First-principles data

Ca3InO (Pm-3m, No. 221) / HSE06 hybrid DFT / formation energy from the elements: -1.43 eV atom⁻¹
Ti2NbN3 (I4/mmm, No. 139) / DFT-LDA / formation energy from the elements: -1.93 eV atom⁻¹
Rh2Co3Ni (C2/m, No. 12) / GGA-PBEsol (remark: without LO-TO splitting) / ω_max(Γ): 279 cm^-1
Hf2Zr2CN3 (Cmmm) / HSE06 hybrid DFT (remark: doubtful: it includes the strain energy of another functional's geometry) / formation energy from the elements: -1.67 eV atom⁻¹
HfSc3Ta4Ga4 (I4mm, No. 107), -3% uniaxial strain along [100] / HSE06 hybrid DFT / cell volume per atom: 18.9 Å^3/atom
cubic spinel MgV2O4, +0.8% uniaxial strain along [001] / r²SCAN+rVV10 (remark: not the ground state) / DOS near E_F (about ±0.4 eV): 0.507 states/eV per atom / near-E_F spin polarization: 99.43 % / highest spin moment of any atom: 1.641 Bohr magnetons / E(ε) − E(0): 0.111 meV atom⁻¹ / uniaxial stress σ (positive in tension): 0.421 GPa [lab value: MgV2O4 (Fd-3m): ordered moment 0.47 μB (for V, the component along c, at a low temperature, by neutron diffraction, on a single crystal)]
Zn2Si (Fm-3m), -2% biaxial strain in the (001) plane / r2SCAN meta-GGA / calculated density: 5.388 g cm⁻³ / average nearest-neighbor distance: 2.516 Å / shortest Zn–neighbor distance in the first coordination shell: 2.516 Å / largest Zn–ligand distance in the first coordination shell: 2.516 Å / strain along the (001) plane normal: 2.399 %
Fr2AgBiBr3Cl3 (Fmm2, No. 42) / r2SCAN meta-GGA / relative permittivity ε_r (electronic contribution, averaged over directions): 4.167 / direction-averaged n(0): 2.041